First-principles data

## Ga2InSc6 [Immm, No. 71]
r²SCAN results
enthalpy of formation: -0.50 eV per atom

## KTl2VS4 [Pmn21]
r²SCAN+rVV10 results
calculated Eg^dir (with SOC): 1.40 eV

## Cl8Fe3Na2 [R-3, No. 148]
r²SCAN+U results
electron effective mass in the ab plane: 4.5 mₑ

## Co4Al11 [P-1]
r²SCAN results
bulk elastic modulus: 138 GPa

## Ba3Ga2Sr2 [C2/m, No. 12]
r²SCAN results
ωp: 1.42 eV
root-mean-square Fermi velocity: 2.12 ×10⁵ m/s
product of electrical resistivity ρ and carrier mean free path λ: 56.0 ×10⁻¹⁶ Ω m²
smallest principal plasma frequency: 1.27 eV
maximum plasma energy ħω_p: 1.53 eV
product of resistivity and electron mean free path along the most favourable axis: 52.0 ×10⁻¹⁶ Ω m²

## Ga5Ir4Ni [P4/mmm, No. 123]
r²SCAN results
reflectance at 450 nm: 43 %
reflectance at 550 nm: 45 %
reflectance at 633 nm: 50 %
reflectance at 650 nm: 51 %

## Ge2InSm2 [P4/mbm, No. 127]
r²SCAN results
V/N: 23.9 Å³/atom
experimental value: volume 23.23 Å³/atom (120 K, diffraction)

## LaRhSn3 [P2/m, No. 10]
r²SCAN results
unscreened free-electron (Drude) plasma energy: 3.67 eV
smallest principal Drude plasma energy ħω_p: 2.70 eV
lowest plasmon energy: 12.91 eV
absorptance averaged over the solar spectrum in the opaque limit: 50 %
visible light transmittance of a 10 nm film: 29 %
width of the photon-energy range with hyperbolic dispersion: 0.00 eV